Calculated properties

Ba2 O6 Sc1 Ta1 (P4/mmm, no. 123) was studied in LDA, where its ΔEf equals -3.77 eV per atom.

Within PET-OMat-S (machine-learned potential), ordered Sc0.5Ga0.5N (P4/mmm, no. 123) is found to have a bulk modulus of 191 GPa.

SrCd3O4 (Pm-3m) (on the lattice of SrEu3O4) was studied in PBE, where its shear modulus (VRH average) equals 29.75 GPa, its Hill-averaged Young's modulus equals 75.78 GPa, its elastic modulus C11 equals 75.05 GPa, its elastic modulus C12 equals 46.14 GPa, its elastic modulus C44 equals 48.04 GPa and its Poisson's ratio from the Hill-averaged bulk and shear moduli equals 0.274.

Within r²SCAN+rVV10, Al1 Bi2 Fe1 O6 (Pmm2, no. 25) (remark: not the ground state) is found to have a largest local spin magnetic moment μ_spin of 4.054 Bohr magnetons.

O6 Pb1 Sr2 Zr1 (Fm-3m, no. 225) was studied in PBEsol (remark: doubtful), where its harmonic mean of the directional hole effective masses equals 1.244 mₑ.

Bi1 Lu1 O3 (P3m1, no. 156) was studied in PBE, where its elastic modulus C44 equals 54.86 GPa.

Within PBE, Mg1 O3 Zn2 (Imm2, no. 44) (under an applied pressure of 5 GPa) is found to have a volume of 11.9 Å^3/atom.

ordered Sn0.25Ge0.75O2 (Immm, no. 71) (+1.2% strain applied along the [010] axis) was studied in PBE+D3, where its effective mass of electrons equals 0.20 mₑ.

B2 TiCu (starting from the CsCl-type structure) was studied in PBEsol, where its volume equals 13.9 Å^3/atom. Experiment gives TiCu (P4/mmm) a volume of 14.08 Å³/atom (diffraction).

O7 Sc2 Si1 Zr1 (Cm, no. 8) was studied in PBE, where its average distance from the Zr site to its 4 nearest neighbors equals 1.986 angstrom.

Hg1 Mn1 S2 (Cm, no. 8) was studied in RPBE, where its largest local spin magnetic moment μ_spin equals 4.460 Bohr magnetons.

Mg1 O7 Zn6 (C2/m, no. 12) (-1.2% strain applied along the [010] axis) was studied in PBEsol, where its strain energy equals 0.996 meV/atom and its σ_uniaxial (tensile > 0) equals -2.608 GPa.

Ag3Au5 (I4/mmm) (-1% biaxial strain in the (110) plane) was studied in EAM (force field), where its strain energy equals 1.011 meV/atom and its direction-averaged in-plane stress σip (positive for tension) equals -0.997 GPa.

Within rigid-ion Morse (force field), kyanite (Al2SiO5) (-1.5% strain applied along the [001] axis) is found to have a volume of 9.0 Å^3/atom. In the lab, unstrained Al2SiO5 (P-1) shows a volume of 9.14 Å³/atom (diffraction).

Within PBEsol, Ru2 Si1 (Pnma, no. 62) (biaxial ε∥ = +2%, (100) plane) is found to have a density of states within about 0.4 eV of the Fermi energy of 0.818 states/eV per atom, a strain energy of 15.88 meV/atom and a direction-averaged in-plane stress σip (positive for tension) of 9.543 GPa.

A sheet of WMoO6 was studied in rev-vdW-DF2 (remark: doubtful), where its E_vac − E_VBM equals 8.18 eV.